rhombohedral Sc2SbS in R-3m, rhombohedral was studied in PBEsol, where its mean ρ0 × λ over crystal directions equals 16.40 10⁻¹⁶ Ω m², its ρλ perpendicular to the c-axis equals 13.05 10⁻¹⁶ Ω m², its product of resistivity and electron mean free path along the c direction equals 33.73 10⁻¹⁶ Ω m², its Poisson's ratio (Hill) equals 0.258, its longitudinal wave velocity of the polycrystalline aggregate equals 5.595 km/s and its aggregate shear-wave velocity VS equals 3.195 km/s.

BaSr2MgO in P4/mmm was studied in PBEsol, where its enthalpy of formation equals -1.08 eV/atom.

Within HSE06, trigonal CaMg2Se3 in P-3m1, trigonal is found to have a theoretical band gap Eg of 3.24 eV.

Within r²SCAN+SOC, orthorhombic BaHfAu2Ga2 in Amm2, orthorhombic is found to have a near-Fermi-level density of states (DOS, window half-width ≈ 0.4 eV) of 0.378 states/eV per atom.

HfTi2Ag3 in P4/mmm (on the lattice of HfTi2Zn3) was studied in PET-OMat-S (machine-learned potential) (remark: without LO-TO splitting), where its ω_max(Γ) equals 230 cm^-1.

Y2Rh4Ga3BC2 in Amm2 was studied in r²SCAN (remark: doubtful: the cell and its end members may not have kept one structure), where its ΔE_mix vs. I4/mmm YRh2B2C and I4/mmm YRh2Ga2C equals 50.32 meV/atom.

Sr4GeTe5 in I4/mmm was studied in optB86b-vdW (remark: doubtful: it includes the strain energy of another functional's geometry), where its enthalpy of formation equals -1.41 eV/atom.

Within HSE06, cubic BaSrY4O8 in F-43m, cubic is found to have a theoretical density of 4.927 g cm⁻³, a mean distance to the closest neighbouring atom of 2.310 angstrom, a lattice parameter a of 9.848 angstrom, an average distance d_avg from Ba to the 4 nearest atoms of 2.483 angstrom and an average distance d_avg from Sr to the 4 nearest atoms of 2.420 angstrom.

orthorhombic Y2AlSi3 in Imm2, orthorhombic was studied in BEEF-vdW, where its near-Fermi-level density of states (DOS, window half-width ≈ 0.2 eV) equals 0.427 states/eV per atom.

B4AlSb3As2 in Imm2 was studied in PBEsol, where its cell volume per atom equals 17.6 Å³ per atom.

Within PBEsol, monoclinic Al4SbP3 in P21, monoclinic is found to have a wavenumber of the lowest-lying optical phonon at the Brillouin zone centre (negative if imaginary) of 74.06 cm^-1.

Sr2FeAuO6 in R-3 was studied in r²SCAN (remark: not the ground state; doubtful), where its bulk elastic modulus equals 160 GPa.

Mo3Se4Te2 in P-3m1 was studied in LDA, where its near-Fermi-level density of states (DOS, window half-width ≈ 0.2 eV) equals 0.293 states/eV per atom.

H4NF-III was studied in r²SCAN, where its lattice parameter a equals 3.261 angstrom, its theoretical density equals 1.774 g cm⁻³, its mean distance to the closest neighbouring atom equals 1.161 angstrom and its average distance d_avg from N to the 4 nearest atoms equals 1.036 angstrom. In the lab, H4NF (hexagonal, P63mc) shows a density of 1.015 g/cm³.

γ′-TaCo3 was studied in HSE06, where its cell volume per atom equals 11.5 Å³ per atom. In the lab, TaCo3 (Pm-3m) shows a volume of 12.36 Å³/atom (diffraction).

Within PBEsol, Ga2AlPAs2 in I-4m2 is found to have an enthalpy of formation of -0.37 eV/atom.

Within HSE06, cubic CdHe2SnF6 in Fm-3m, cubic (remark: without LO-TO splitting) is found to have an ω_max(Γ) of 633 cm^-1.

Within HSEsol, tetragonal CoNi2Ga in P4/mmm, tetragonal (uniaxial [001] strain of -3%) is found to have a theoretical band gap Eg of 0.00 eV.

rhombohedral VTiCN in R3m, rhombohedral (P = 7.5 GPa) was studied in PBEsol (remark: without LO-TO splitting), where its ω_max(Γ) equals 737 cm^-1.

Within WC, infinite-layer LaNiO2 (ε_biax = -1% in the (100) plane) is found to have a near-Fermi-level density of states (DOS, window half-width ≈ 0.2 eV) of 0.320 states/eV per atom, an avg. Fermi velocity vF of 4.886 10⁵ m/s and a highest spin magnetic moment among all atomic sites of 0.000 μ_B.

Within PBEsol+DMFT, tetragonal Tl2MnSnSe4 in I-42m, tetragonal (same cell size and shape as Tl2MnSnTe4) is found to have a largest persistent d-electron local moment in the paramagnet of 4.825 μ_B and a largest equal-time local magnetic moment of any d shell of 4.843 μ_B.

Within LDA, Cu2ZnHfSe4 in I-4 is found to have an electron band mass of 0.51 m_e.

cubic Pb3SnO in Pm-3m, cubic was studied in LDA, where its Poisson's ratio (Hill) equals 0.348, its longitudinal wave velocity of the polycrystalline aggregate equals 3.074 km/s, its aggregate shear-wave velocity VS equals 1.485 km/s and its θD from elastic constants equals 171.9 K.

Within PBE0-1/3, monoclinic Ge3SSeTe in Cm, monoclinic (remark: doubtful: it relaxed to a cell whose proportions differ from the given one's by over 8%) is found to have a cell volume per atom of 24.4 Å³ per atom.

CuInSO in C2/m was studied in PBEsol, where its Voigt–Reuss–Hill shear modulus equals 19.81 GPa, its isotropic Young's modulus in the Voigt–Reuss–Hill (VRH) scheme equals 55.45 GPa, its maximum zone-centre vibrational frequency of the computational cell equals 600.9 cm^-1, its ΔE_mix vs. R-3m CuInO2 and R-3m CuInS2 equals 42.17 meV/atom, its Poisson's ratio (Hill) equals 0.399 and its longitudinal wave velocity of the polycrystalline aggregate equals 4.671 km/s.

trigonal ScAl5N6 in P3m1, trigonal was studied in r²SCAN, where its cell volume per atom equals 11.0 Å³ per atom.

orthorhombic Sr2Au3Ga in Pmm2, orthorhombic was studied in PBEsol, where its cell volume per atom equals 24.4 Å³ per atom.

tetragonal SrPd2P2 in P4/mmm, tetragonal was studied in HSE06, where its near-Fermi-level density of states (DOS, window half-width ≈ 0.2 eV) equals 0.264 states/eV per atom.

tetragonal Cs3RbTe2 in P-4m2, tetragonal was studied in r²SCAN+D3(BJ), where its cell volume per atom equals 56.8 Å³ per atom.

Within MACE-MPA-0 (machine-learned potential), Ti3NbSi8 in Cm is found to have a Voigt–Reuss–Hill shear modulus of 96.39 GPa, an isotropic Young's modulus in the Voigt–Reuss–Hill (VRH) scheme of 238.9 GPa, a maximum zone-centre vibrational frequency of the computational cell of 392.9 cm^-1, a ΔE_mix vs. Cmcm NbSi2 and Cmcm TiSi2 of -8.837 meV/atom, a Poisson's ratio (Hill) of 0.239 and a longitudinal wave velocity of the polycrystalline aggregate of 7.988 km/s.

Within HSE12s, tetragonal Li4HfS4 in I-42m, tetragonal (remark: without LO-TO splitting) is found to have an ω_max(Γ) of 451 cm^-1.

TaAgCu4 in F-43m was studied in HSE06, where its near-Fermi-level density of states (DOS, window half-width ≈ 0.2 eV) equals 0.198 states/eV per atom, its Voigt–Reuss–Hill shear modulus equals 75.89 GPa, its isotropic Young's modulus in the Voigt–Reuss–Hill (VRH) scheme equals 196.4 GPa, its elastic constant C11 equals 244.8 GPa, its elastic constant C12 equals 115.7 GPa and its elastic constant C44 equals 84.58 GPa.